Computed values

Calculations on SnGe3Se3Te (P4/mmm) with MACE-MPA-0 (machine-learned potential) yield an elastic constant C44 of 14.46 GPa, a Poisson's ratio (Hill average) of 0.284, a longitudinal speed of sound in a polycrystal of 3.978 km/s, a transverse speed of sound in a polycrystal of 2.185 km/s and an elastic Debye temperature of 247.7 K.
Calculations on YCd4BiO4 (P4/mmm) with LDA yield an elastic constant C44 of 28.07 GPa.
With SevenNet-0 (machine-learned potential), we obtain for MgZnPI (P3m1) an elastic constant C44 of 5.38 GPa, a Poisson's ratio (Hill average) of 0.375, a longitudinal speed of sound in a polycrystal of 3.463 km/s, a transverse speed of sound in a polycrystal of 1.547 km/s and an elastic Debye temperature of 167.5 K.
When LaS (Fm-3m) is measured, the Debye temperature is 276 K (calorimetric, low-temperature specific heat). With LDA, we obtain for rock salt LaS (Fm-3m) an elastic constant C44 of 22.72 GPa, a Poisson's ratio (Hill average) of 0.299, a longitudinal speed of sound in a polycrystal of 5.120 km/s, a transverse speed of sound in a polycrystal of 2.740 km/s and an elastic Debye temperature of 315.8 K.
With SevenNet-0 (machine-learned potential), we obtain for rhombohedral Ga5Al2PAs6 (R3m) an elastic constant C44 of 26.36 GPa, a Poisson's ratio (Hill average) of 0.303, a Vickers hardness (empirical estimate) of 4.404 GPa, a longitudinal speed of sound in a polycrystal of 4.783 km/s, a transverse speed of sound in a polycrystal of 2.544 km/s and an elastic Debye temperature of 296.6 K.
Calculations on rhombohedral PtCu2Al2 (R3m) with SevenNet-l3i5 (machine-learned potential) yield an elastic constant C44 of 48.76 GPa, a Poisson's ratio (Hill average) of 0.354, a longitudinal speed of sound in a polycrystal of 4.911 km/s, a transverse speed of sound in a polycrystal of 2.336 km/s and an elastic Debye temperature of 324.0 K.
With PET-OMat-S (machine-learned potential), we obtain for rhombohedral AgFeHf2O6 (R3) an elastic constant C44 of 45.38 GPa, a Poisson's ratio (Hill average) of 0.342, a longitudinal speed of sound in a polycrystal of 5.288 km/s, a transverse speed of sound in a polycrystal of 2.592 km/s and an elastic Debye temperature of 374.6 K.
Experimentally, Ru (A3, P63/mmc) has a Debye temperature of 580 K. Experimentally, Ru (P63/mmc) has a longitudinal speed of sound of 6728 m/s, or 6.728 km/s (polycrystal, 293 K). Experimentally, Ru (hcp, P63/mmc) has a Poisson's ratio of 0.25 (298 K, annealed) and a transverse speed of sound of 3740 m/s, or 3.74 km/s. Calculations on cubic Ru (Fm-3m) with r²SCAN yield an elastic constant C44 of 267.1 GPa, a Poisson's ratio (Hill average) of 0.249, a longitudinal speed of sound in a polycrystal of 6.983 km/s, a transverse speed of sound in a polycrystal of 4.038 km/s and an elastic Debye temperature of 559.6 K.